MgZr (R-3m), (11-20) surface, 7.6 Å film / EAM (force field) / surface energy per unit area 1.4 J/m^2
Fe₃NiB₂ (Fmm2, orthorhombic) / PET-OMat-S (machine-learned potential) / average volume per atom 9 Å³/atom
half-Heusler ScNiSb (F-43m), neutral Sb vacancy, 48-atom cell, from the pure elements / PBEsol (remark: doubtful) / E_form 5.2 eV
TiVN2 (P4/mmm), (110) surface, 6.2 Å film / LDA / computed bandgap 0.0 eV
Mn₂SbPSe₆ (R3, rhombohedral), atomically thin sheet, 1L / LDA / work function Φ 5.2 eV
antifluorite Ca₂Si / PET-OMAD-S (machine-learned potential) / average volume per atom 30 Å³/atom
AgTaS3 (Cmcm), (110) surface, 6.5 Å film / r²SCAN / surface energy per unit area 0.8 J/m^2
ordered AlP₀.₆As₀.₄ (Imm2, orthorhombic), (100) surface plane, 5.9 Å thin film / PBE / average nearest-neighbor distance ⟨dNN⟩ 2.380 Å / extent of the slab's atomic coordinates along the surface normal 4.484 Å / shortest interatomic distance 2.336 Å
β-Si₃N₄, (0001) surface plane, 7.3 Å thin film / HSE06@PBE / CBM depth below vacuum 3.4 eV [experiment: Si3N4 (amorphous): electron affinity 2.1 eV]
MnCo (P6̄m2, hexagonal), (112̄0) surface plane, 7.3 Å thin film / r²SCAN / density of states within about 0.2 eV of the Fermi energy 0.954 states/eV per atom / spin polarization around the Fermi energy -37.48 % / maximum site-projected spin moment 3.899 Bohr magnetons
MnP-type NiSi, (001) surface plane, 5.5 Å thin film / PET-OMat-S (machine-learned potential) / surface energy per unit area 1.8 J/m^2
wurtzite InP / Vashishta (force field) / average volume per atom 26 Å³/atom [experiment: InP (F-43m): volume 25.27 Å³/atom (diffraction)]
ZrWN₂ (P6̄m2, hexagonal), (112̄0) surface plane, 5.5 Å thin film / r²SCAN (remark: doubtful: it includes the strain energy of another functional's geometry) / surface energy per unit area 0.8 J/m^2
Hf₂TiSiO₈ (Imm2, orthorhombic) / PBE / CBM effective mass 1.37 m_e
ordered Mg₀.₅Zn₀.₅F₂ (Cmmm, orthorhombic) / LDA / enthalpy of formation -3.1 eV atom⁻¹
white tin (Sn), (100) surface plane, 14.8 Å thin film / PBE / average nearest-neighbor distance ⟨dNN⟩ 3.029 Å / extent of the slab's atomic coordinates along the surface normal 11.89 Å / shortest interatomic distance 3.024 Å
PdNiSi2 (Pmm2), (110) surface, 4.6 Å film / LDA (remark: doubtful: it includes the strain energy of another functional's geometry) / surface energy per unit area 1.2 J/m^2
ordered Ga₀.₈Al₀.₂P (Imm2, orthorhombic), (010) surface plane, 9.7 Å thin film / HSE06@PBE / ionisation energy 5.9 eV
C15 ScAl₂, neutral Al vacancy (VAl), Sc-rich case, periodic cell with 24 atoms / PBEsol / E_form 1.2 eV
Co2Ni2Cu (Immm), (001) surface, 18.6 Å film / PBEsol / work function Φ 4.6 eV
Si3CSn2 (Imm2) / r²SCAN (remark: doubtful: it includes the strain energy of another functional's geometry) / enthalpy of formation 0.5 eV atom⁻¹
Ta2N (P-3m1), (10-10) surface, 10.8 Å film / r²SCAN / work function Φ 4.1 eV
InGaNAs (R3m, rhombohedral), (112̄0) surface plane, 5.7 Å thin film / r²SCAN / ionisation energy 5.2 eV
ordered Hf₀.₅Zr₀.₅SnTe₄, atomically thin sheet / PBEsol (remark: doubtful: it includes the strain energy of another functional's geometry) / mixing energy relative to isostructural ZrSnTe₄ and HfSnTe₄ sheets 0.040 meV/atom
chalcopyrite CuInS2 (I-42d) / PET-OMat-S (machine-learned potential) / average volume per atom 22 Å³/atom [experiment: volume 21.04 Å³/atom (diffraction)]
HfZrSe3Te (Pm), Nb substituting for Zr, 1 in 4 / PBE (remark: doubtful: it includes the strain energy of another functional's geometry) / substitutional energy 2.1 eV
IrRhAl2 (P4/mmm), neutral Ir vacancy, 32-atom cell, from the pure elements / PBEsol / E_form 1.6 eV
Ga4SbAs3 (P-43m) / LDA (remark: doubtful: it includes the strain energy of another functional's geometry) / enthalpy of formation -0.2 eV atom⁻¹
GaBAsSb (R3m), (11-20) surface, 7.7 Å film / HSE06@PBE / computed bandgap 1.2 eV
K₂GeF₆ (P3̄, trigonal), neutral F interstitial (Fᵢ), relative to the pure elements, supercell of 27 atoms / vdW-DF-cx (remark: doubtful: it includes the strain energy of another functional's geometry) / E_form 1.1 eV
BaZnF₄ (Cmc2₁, orthorhombic), (110) surface plane, 12.1 Å thin film / PBEsol / average nearest-neighbor distance ⟨dNN⟩ 2.086 Å / extent of the slab's atomic coordinates along the surface normal 11.13 Å / shortest interatomic distance 1.948 Å
rock-salt SrSe (Fm-3m) / r²SCAN / average volume per atom 31 Å³/atom [experiment: volume 30.23 Å³/atom (diffraction)]